Simulation summary

B2 AuTi (Pm-3m), P = 2.5 GPa; HSE; density of states within about 0.2 eV of the Fermi level 0.482 states/eV per atom; spin polarisation near the Fermi level 13.69 %; largest spin moment on one atom 0.983 μB; vs lab value: AuTi (Pmma): ordered moment = 0.15 μB (for Ti, at 2 K, by neutron diffraction, on a polycrystal)
Mn3Ta5 (P4/mmm); r²SCAN; density of states within about 0.2 eV of the Fermi level 0.311 states/eV per atom